First-principles data

According to SevenNet-l3i5 (machine-learned potential), Co₈N [Fm3̄m] has a Hill shear modulus of 63.03 GPa, a VRH Young's modulus of 168.8 GPa, a stiffness matrix element C11 of 237.0 GPa, a stiffness matrix element C12 of 143.3 GPa, a stiffness matrix element C44 of 76.90 GPa and a VRH Poisson's ratio of 0.339. At the EAM (force field) level, Co₄MgZr [F4̄3m] shows a Hill shear modulus of 59.59 GPa, a VRH Young's modulus of 158.8 GPa, a stiffness matrix element C11 of 220.6 GPa, a stiffness matrix element C12 of 126.5 GPa, a stiffness matrix element C44 of 69.75 GPa and a VRH Poisson's ratio of 0.332. According to PET-OMat-S (machine-learned potential), MnV2Mo [Immm] has a Hill shear modulus of 72.85 GPa, a VRH Young's modulus of 196.3 GPa, a highest Gamma-point phonon wavenumber of the calculated cell of 320.9 1/cm, a VRH Poisson's ratio of 0.348, a v_L (polycrystal) of 6.276 km/s and a transverse elastic wave velocity in the polycrystal of 3.034 km/s. According to PET-MAD-S 1.6 (machine-learned potential), Al₄Ru₆TiW [Pmma] (superlattice with 2/2 periodicity) has a Hill shear modulus of 107.4 GPa, a VRH Young's modulus of 274.0 GPa, a VRH Poisson's ratio of 0.276, a v_L (polycrystal) of 6.041 km/s, a transverse elastic wave velocity in the polycrystal of 3.362 km/s and a Debye temperature Θ_D from the average sound velocity of 464.9 K. According to SevenNet-l3i5 (machine-learned potential), AgGa₂HgO₄ [P6̄m2] has a Hill shear modulus of 36.22 GPa, a VRH Young's modulus of 98.38 GPa, a stiffness matrix element C11 of 197.8 GPa, a stiffness matrix element C12 of 81.30 GPa, a stiffness matrix element C13 of 52.46 GPa and a stiffness matrix element C33 of 276.6 GPa. According to PET-OMat-S (machine-learned potential), S₄SnTi [I4̄] (superlattice with 1/1 periodicity) has a Hill shear modulus of 6.77 GPa, a VRH Young's modulus of 16.79 GPa, a highest Gamma-point phonon wavenumber of the calculated cell of 401.1 1/cm, a VRH Poisson's ratio of 0.240, a v_L (polycrystal) of 2.644 km/s and a transverse elastic wave velocity in the polycrystal of 1.546 km/s. At the PET-OMat-S (machine-learned potential) level, Ir2Co2SiGe [P4/nmm] (2 + 2 superlattice) shows a Hill shear modulus of 57.91 GPa, a VRH Young's modulus of 159.8 GPa, a stiffness matrix element C11 of 307.9 GPa, a stiffness matrix element C12 of 172.4 GPa, a stiffness matrix element C13 of 167.8 GPa and a stiffness matrix element C33 of 378.0 GPa. At the PBEsol level, Co₃Ni₃Pt₂ [Pmmm] (superlattice with 1/1 periodicity) shows a Hill shear modulus of 111.9 GPa, a VRH Young's modulus of 291.0 GPa, a VRH Poisson's ratio of 0.300, a v_L (polycrystal) of 5.455 km/s, a transverse elastic wave velocity in the polycrystal of 2.914 km/s and a Debye temperature Θ_D from the average sound velocity of 426.8 K. According to BLYP, zinc blende CdSe [F4̄3m] has a Hill shear modulus of 14.11 GPa, a VRH Young's modulus of 37.83 GPa, a stiffness matrix element C44 of 20.11 GPa, a transverse elastic wave velocity in the polycrystal of 1.674 km/s and a Debye temperature Θ_D from the average sound velocity of 177.1 K. In experiments on CdSe (F-43m), the Young's modulus is 53 GPa (film, on GaSb (211)B substrate, nanoindentation). In experiments on CdSe (P63mc), the shear modulus is 15.3 GPa and the Debye temperature is 181 K. In experiments on CdSe (hexagonal, class 6mm, P63mc), the transverse speed of sound is 1540 m/s (piezoelectrically stiffened shear mode v4D). According to PBEsol, Ag2AlGaO4 [R-3m] (1 + 1 superlattice) has a Hill shear modulus of 56.02 GPa, a VRH Young's modulus of 150.8 GPa, a stiffness matrix element C11 of 270.7 GPa, a stiffness matrix element C12 of 88.90 GPa, a stiffness matrix element C13 of 80.04 GPa and a stiffness matrix element C33 of 467.3 GPa. According to PET-MAD-S 1.6 (machine-learned potential), CHfMgNb [P2/c] (superlattice with 2/2 periodicity) has a Hill shear modulus of 64.32 GPa, a VRH Young's modulus of 157.7 GPa, a VRH Poisson's ratio of 0.226, a v_L (polycrystal) of 4.878 km/s, a transverse elastic wave velocity in the polycrystal of 2.904 km/s and a Debye temperature Θ_D from the average sound velocity of 374.1 K. At the SevenNet-l3i5 (machine-learned potential) level, PtAuNiGa [P4/nmm] (1 + 1 superlattice) shows a Hill shear modulus of 34.79 GPa, a VRH Young's modulus of 97.35 GPa, a VRH Poisson's ratio of 0.399, a v_L (polycrystal) of 3.809 km/s, a transverse elastic wave velocity in the polycrystal of 1.562 km/s and a Debye temperature Θ_D from the average sound velocity of 212.7 K. At the MACE-MPA-0 (machine-learned potential) level, O₄VW [Pmn2₁] (superlattice with 2/2 periodicity) (remark: doubtful: it relaxed to a cell whose proportions differ from the given one's by over 8%) shows a Hill shear modulus of 43.09 GPa, a VRH Young's modulus of 111.4 GPa, a highest Gamma-point phonon wavenumber of the calculated cell of 765.2 1/cm, a VRH Poisson's ratio of 0.293, a v_L (polycrystal) of 4.736 km/s and a transverse elastic wave velocity in the polycrystal of 2.564 km/s. According to EAM (force field), Au₃Cu₃Pt₂ [P2/c] (superlattice with 2/2 periodicity) has a Hill shear modulus of 40.53 GPa, a VRH Young's modulus of 112.6 GPa, a VRH Poisson's ratio of 0.389, a v_L (polycrystal) of 3.647 km/s, a transverse elastic wave velocity in the polycrystal of 1.554 km/s and a Debye temperature Θ_D from the average sound velocity of 214.5 K. According to PBEsol, Hg₃Se₂Te₂Zn [P3m1] has a Hill shear modulus of 15.20 GPa, a VRH Young's modulus of 41.22 GPa, a stiffness matrix element C11 of 67.26 GPa, a stiffness matrix element C12 of 39.60 GPa, a stiffness matrix element C13 of 32.69 GPa and a stiffness matrix element C33 of 85.78 GPa. At the PET-OMat-S (machine-learned potential) level, GaHgInS₄ [I4̄] (superlattice with 1/1 periodicity) shows a Hill shear modulus of 17.01 GPa, a VRH Young's modulus of 43.34 GPa, a stiffness matrix element C11 of 44.91 GPa, a stiffness matrix element C12 of 21.41 GPa, a stiffness matrix element C13 of 27.20 GPa and a stiffness matrix element C33 of 46.71 GPa. According to PET-OMat-S+D3(BJ) (machine-learned potential), Bi₂ClISe₂ [P3m1] (superlattice with 2/2 periodicity) has a Hill shear modulus of 12.30 GPa, a VRH Young's modulus of 31.40 GPa and a VRH Poisson's ratio of 0.276. According to PET-OMat-S (machine-learned potential), fluorite-type SnO2 [Fm-3m] has a Hill shear modulus of 44.00 GPa, a VRH Young's modulus of 121.8 GPa, a stiffness matrix element C11 of 433.6 GPa, a stiffness matrix element C12 of 45.90 GPa, a stiffness matrix element C44 of 4.67 GPa and a VRH Poisson's ratio of 0.384. In experiments on SnO2 (P42/mnm), the shear modulus is 101 GPa (single crystal, Voigt-Reuss-Hill average of ultrasonic elastic constants), the Young's modulus is 263 GPa (298 K) and the Poisson's ratio is 0.291 (polycrystal, 293 K). According to SevenNet-l3i5 (machine-learned potential), Sc4ZrTiO2 [P-3m1] (2 + 2 superlattice) (remark: doubtful: it relaxed to a cell whose proportions differ from the given one's by over 8%) has a Hill shear modulus of 26.39 GPa, a VRH Young's modulus of 72.50 GPa, a VRH Poisson's ratio of 0.373, a v_L (polycrystal) of 5.421 km/s, a transverse elastic wave velocity in the polycrystal of 2.436 km/s and a Debye temperature Θ_D from the average sound velocity of 322.1 K. According to MACE-MPA-0 (machine-learned potential), Cu₃Mg₂Pt [R3̄m] has a Hill shear modulus of 47.76 GPa, a VRH Young's modulus of 124.6 GPa, a stiffness matrix element C11 of 167.8 GPa, a stiffness matrix element C12 of 69.22 GPa, a stiffness matrix element C13 of 69.91 GPa and a stiffness matrix element C33 of 204.0 GPa. According to PET-OMat-S (machine-learned potential), AlFe₄GaNi₂ [P4̄m2] (superlattice with 1/1 periodicity) has a Hill shear modulus of 79.58 GPa, a VRH Young's modulus of 206.1 GPa, a VRH Poisson's ratio of 0.295, a v_L (polycrystal) of 5.954 km/s, a transverse elastic wave velocity in the polycrystal of 3.211 km/s and a Debye temperature Θ_D from the average sound velocity of 469.2 K. At the PET-MAD-S 1.6 (machine-learned potential) level, Pd₃Se [Cmcm] shows a Hill shear modulus of 31.97 GPa, a VRH Young's modulus of 88.00 GPa, a highest Gamma-point phonon wavenumber of the calculated cell of 245.3 1/cm, a VRH Poisson's ratio of 0.376, a v_L (polycrystal) of 4.013 km/s and a transverse elastic wave velocity in the polycrystal of 1.787 km/s. According to r2SCAN, AsCuMgPY [P3m1] (superlattice with 2/2 periodicity) has a Hill shear modulus of 49.91 GPa, a VRH Young's modulus of 124.2 GPa, a stiffness matrix element C11 of 165.1 GPa, a stiffness matrix element C12 of 47.58 GPa, a stiffness matrix element C13 of 48.11 GPa and a stiffness matrix element C33 of 118.5 GPa. At the PET-OMat-S (machine-learned potential) level, As₂Ni₂Yb [I4/mmm] shows a Hill shear modulus of 37.15 GPa, a VRH Young's modulus of 100.8 GPa, a stiffness matrix element C11 of 178.7 GPa, a stiffness matrix element C12 of 66.88 GPa, a stiffness matrix element C13 of 99.58 GPa and a stiffness matrix element C33 of 171.0 GPa. According to PBEsol, ordered Si₀.₅Sn₀.₅ [F4̄3m] has a Hill shear modulus of 38.34 GPa, a VRH Young's modulus of 95.27 GPa, a stiffness matrix element C11 of 98.29 GPa, a stiffness matrix element C12 of 43.31 GPa, a stiffness matrix element C44 of 47.92 GPa and a VRH Poisson's ratio of 0.242. At the PET-OMat-S (machine-learned potential) level, ordered Mo₀.₅W₀.₅Al₅ [P312] (superlattice with 1/1 periodicity) shows a Hill shear modulus of 100.8 GPa, a VRH Young's modulus of 244.8 GPa, a highest Gamma-point phonon wavenumber of the calculated cell of 392.1 1/cm, a VRH Poisson's ratio of 0.214, a v_L (polycrystal) of 7.488 km/s and a transverse elastic wave velocity in the polycrystal of 4.517 km/s. According to PET-OMat-S (machine-learned potential), Nb6GeSb [P-4m2] (2 + 2 superlattice) has a Hill shear modulus of 56.90 GPa, a VRH Young's modulus of 152.6 GPa, a VRH Poisson's ratio of 0.341, a v_L (polycrystal) of 5.222 km/s, a transverse elastic wave velocity in the polycrystal of 2.567 km/s and a Debye temperature Θ_D from the average sound velocity of 327.0 K. According to PET-OMat-S (machine-learned potential), ordered PbSi₂.₅Ge₂.₅ [P1̄] (superlattice with 2/2 periodicity) has a Hill shear modulus of 34.61 GPa, a VRH Young's modulus of 86.00 GPa, a VRH Poisson's ratio of 0.242, a v_L (polycrystal) of 4.471 km/s, a transverse elastic wave velocity in the polycrystal of 2.607 km/s and a Debye temperature Θ_D from the average sound velocity of 294.6 K. At the EAM (force field) level, Co6NiPt [P4/mmm] (1 + 1 superlattice) shows a Hill shear modulus of 59.22 GPa, a VRH Young's modulus of 160.2 GPa, a stiffness matrix element C11 of 274.3 GPa, a stiffness matrix element C12 of 107.2 GPa, a stiffness matrix element C13 of 164.8 GPa and a stiffness matrix element C33 of 206.5 GPa. According to EAM (force field), Co₃Pt [Pm3̄m] has a Hill shear modulus of 54.65 GPa, a VRH Young's modulus of 149.8 GPa, a stiffness matrix element C11 of 229.1 GPa, a stiffness matrix element C12 of 175.4 GPa, a stiffness matrix element C44 of 87.62 GPa and a highest Gamma-point phonon wavenumber of the calculated cell of 278.3 1/cm. According to MACE-MPA-0 (machine-learned potential), IrNiP₂Ta₂ [Pmn2₁] (superlattice with 2/2 periodicity) has a Hill shear modulus of 68.77 GPa, a VRH Young's modulus of 190.0 GPa, a highest Gamma-point phonon wavenumber of the calculated cell of 396.1 1/cm, a VRH Poisson's ratio of 0.381, a v_L (polycrystal) of 5.133 km/s and a transverse elastic wave velocity in the polycrystal of 2.250 km/s. According to PBEsol, OSn₂Sr₆ [P3̄m1] has a Hill shear modulus of 18.46 GPa, a VRH Young's modulus of 46.33 GPa, a stiffness matrix element C11 of 68.46 GPa, a stiffness matrix element C12 of 15.37 GPa, a stiffness matrix element C13 of 11.64 GPa and a stiffness matrix element C33 of 69.54 GPa.